Crystal	Space group	Case	Functional	Remark	Result	expt.
Ti3Pd	Pm-3m	-	PBE	-	cell volume per atom 16.5 A^3/atom	-
delafossite CuYO2	R-3m	shear strain of +4.5% between the [0001] and [1-100] directions	PBEsol	doubtful	mh* (harmonic average over directions) 1.616 m_e	-
CdZn3O4	Amm2	-	HSE06@PBE	-	calculated Eg (direct) 1.887 eV	CdZn3O4 (alloy, P63mc): band gap 2.46 eV (film, near-band-edge luminescence)
half-Heusler TiNiSn	-	-	PW91	-	GH 66.35 GPa; VRH-averaged elastic modulus E 169.0 GPa; C11 218.1 GPa; C12 77.77 GPa; C44 63.92 GPa	shear modulus 67.5 GPa (half-Heusler, isotropic polycrystal, printed as c44, RUS), Young's modulus 171.6 GPa
In5P2As3	Imm2	-	GFN1-xTB (tight binding)	-	cell volume per atom 27.4 A^3/atom	-
Pb2HfTiO6	P4/mmm	-	PBE	doubtful	effective mass of electrons 0.75 m_e	-
Sr2ZrSnO6	I4/m	-	PBE	-	cell volume per atom 13.9 A^3/atom	-
h-BN	-	3 GPa	GW (G₀W₀@PBE)	-	calculated E_gap 4.71 eV	BN (hexagonal, P63/mmc) at ambient pressure: band gap 6.0 eV (direct)
rutile VO2	P42/mnm	-	PBEsol	-	mean density of states in a window of roughly ±0.2 eV centred on EF 0.503 states/eV per atom; spin polarization P close to the Fermi level 83.05 %; largest atomic spin magnetic moment 1.015 Bohr magnetons	-
Te3O4	Pmmm	-	r2SCAN	doubtful: it includes the strain energy of another functional's geometry	formation energy -0.52 eV/atom	-
Pb3Sn2Se2Te3	I4mm	[110] axis strained uniaxially by -3%	PET-MAD-S 1.6 (machine-learned potential)	-	cell volume per atom 31.4 A^3/atom	-
AgNiCu2	P4mm	on the lattice of CoNiCu2	PBEsol	doubtful	mean density of states in a window of roughly ±0.2 eV centred on EF 0.449 states/eV per atom	-